When Sr7Mn4O13 (P2_1/c, no. 14) is calculated with r2SCAN, the bulk modulus is 94 GPa.
We ran r2SCAN on W5CdB18 (P3m1, no. 156) and found that its bulk modulus is 230 GPa.
We ran r2SCAN on CeMnGe (P4/nmm) and found that its bulk modulus is 63 GPa.
We ran r2SCAN on AlZr7N8 (Fm-3m) and found that its bulk modulus is 261 GPa.
We ran r2SCAN on SrRh2Si2 (I4/mmm, no. 139) and found that its bulk modulus is 92 GPa.
When RhZn8Si7Sb16 (I-4, no. 82) is calculated with PBEsol, the bulk modulus is 57 GPa.
We ran r2SCAN on Ca2Ir3O8 (C2/m, no. 12) and found that its bulk modulus is 137 GPa.
We ran r2SCAN+U on CaZn7Ni8O16 (R-3m, no. 166) and found that its bulk modulus is 194 GPa.
When Pb4SnS5 (I4/mmm, no. 139) is calculated with r2SCAN+rVV10, the bulk modulus is 60 GPa.
When Mg2HfSn(SO4)6 (R3, no. 146) is calculated with r2SCAN, the bulk modulus is 40 GPa.
We ran r2SCAN+rVV10 on Ag16PtIn15Te24Se8 (P1, no. 1) and found that its bulk modulus is 47 GPa.
When MnZn15 (P-6m2, no. 187) is calculated with r2SCAN, the bulk modulus is 95 GPa.
When CaFe2O4 (Pnma) is measured, the bulk modulus is 159 GPa (single crystal, single-crystal X-ray diffraction under pressure). We ran r2SCAN+U on cubic spinel calcium ferrite and found that its bulk modulus is 157 GPa.
When CaTi2O5 (Pbam, no. 55) is calculated with r2SCAN, the bulk modulus is 142 GPa.
We ran r2SCAN+U on BiMnVO5 (P-1, no. 2) and found that its bulk modulus is 54 GPa.
We ran r2SCAN on Ca2ScO3 (Immm, no. 71) and found that its bulk modulus is 138 GPa.